First-principles data

[r2SCAN+U] B1 Cr1 Mn1 O4 (space group Pnma): spin-spiral energy gain over the lowest collinear state = 0.0 meV per magnetic atom, twist rate of the spin spiral = 0 ° per nm, angular deviation δθ from collinearity for the nearest twisted spin pair in the magnetic spiral = 0.00 °
[r2SCAN+rVV10] Hg2 Te5 Zn3 (space group I-42d): average volume per atom = 30.5 Å³/atom
[r2SCAN] Al1 O4 V1 (space group Cmcm): mass per unit volume = 3.65 g cm⁻³, energy relative to the most stable decomposition products = 21 meV per atom, E_coh = 6.11 eV atom⁻¹
[r2SCAN+rVV10] In2 O7 W1 (space group I4/m): calculated smallest direct gap = 1.89 eV
[r2SCAN] Ba7 H12 (space group P-6): average volume per atom = 19.8 Å³/atom
[r2SCAN] Al2 N3 Zr1 (space group R3m): mass per unit volume = 4.64 g cm⁻³, E_coh = 6.13 eV atom⁻¹, DOS at EF = 0.064 per eV per atom
[r2SCAN] Ag1 O5 Sm1 U1 (space group P21/c): average volume per atom = 14.9 Å³/atom
[r2SCAN] SnGe (space group P63mc): average volume per atom = 28.7 Å³/atom
[r2SCAN] Co1 Mo6 Ti1 (space group R-3m): magnetic moment = 0.20 μ_B/atom
[r2SCAN] Mg1 Nb2 Ti1 (space group P63/mmc): average volume per atom = 18.6 Å³/atom
[HSE06] SrB4O7 (space group P21212): calculated energy gap = 9.19 eV; vs expt.: SrB4O7 (orthorhombic Pmn21): optical gap = 10.33 eV (optical absorption edge)
[rev-vdW-DF2] HfTe4 (space group Ibam): formation energy per atom = -0.40 eV atom⁻¹
[r2SCAN] VS (space group P63/mmc): mass per unit volume = 4.40 g cm⁻³, energy relative to the most stable decomposition products = -95 meV per atom, E_coh = 5.13 eV atom⁻¹; vs expt.: density = 4.89 g/cm³ (hexagonal, theoretical density)
[r2SCAN+rVV10] SrFe2O3(OH)2·9H2O (space group P-1): shear modulus of elasticity = 12 GPa, E = 31 GPa
[r2SCAN+rVV10] ScTi2Se6 (space group P-31m): formation energy per atom = -1.36 eV atom⁻¹
[r2SCAN] Al1 Cu1 S2 (space group C222): average volume per atom = 18.7 Å³/atom; vs expt.: Al1 Cu1 S2 (I-42d): volume = 18.57 Å³/atom (diffraction)
[r2SCAN+rVV10] Al1 N7 O2 Si5 Sr1 (space group P1): K0 = 147 GPa
[r2SCAN+rVV10] VNi3P3 (space group C2/c): formation energy per atom = -0.59 eV atom⁻¹
[r2SCAN] Cu4MgO3 (space group P-4m2): average volume per atom = 10.8 Å³/atom
[r2SCAN+U] Sc3WO6 (space group R3): average volume per atom = 12.0 Å³/atom
[r2SCAN] Al3 C2 N1 (space group P63mc): calculated energy gap = 0.43 eV
[r2SCAN] Nb1 Ti2 V1(101) slab (space group Imm2): specific surface energy = 2.04 J m⁻²
[r2SCAN] Mg1 Sc5 Si1 (space group P21/m) (remark: the magnetic order is undecided): magnetic moment = 0.13 μ_B/atom
[r2SCAN] Mo1 Rh7 (space group P-6m2): average volume per atom = 13.9 Å³/atom
[r2SCAN+rVV10] Zn2SnSb2 (space group C2/m), (110) surface: specific surface energy = 0.59 J m⁻²
[r2SCAN] Co3 Mn1 Si4 Sm2 (space group P-4m2): mass per unit volume = 6.95 g cm⁻³, energy relative to the most stable decomposition products = 13 meV per atom, DOS at EF = 0.38 per eV per atom
[r2SCAN+rVV10] Au1 Sb5 Ti3 (space group P21/m): mass per unit volume = 8.31 g cm⁻³, energy relative to the most stable decomposition products = 72 meV per atom, E_coh = 4.00 eV atom⁻¹, DOS at EF = 0.58 per eV per atom
[r2SCAN] Fe1 Hf1(150) slab (space group Cmcm): work function = 3.79 eV
[r2SCAN] Na1 O12 Sb5 (space group R3m), spin-restricted: mass per unit volume = 4.98 g cm⁻³, E_coh = 4.12 eV atom⁻¹
[r2SCAN] AuO2 (space group P21/c): average volume per atom = 11.2 Å³/atom
[r2SCAN+rVV10] Ag3 Br6 Lu1 (space group P-31c): mass per unit volume = 5.87 g cm⁻³, energy relative to the most stable decomposition products = 24 meV per atom, E_coh = 3.36 eV atom⁻¹
[r2SCAN+U] Mo2 O3 (space group R-3c): K0 = 183 GPa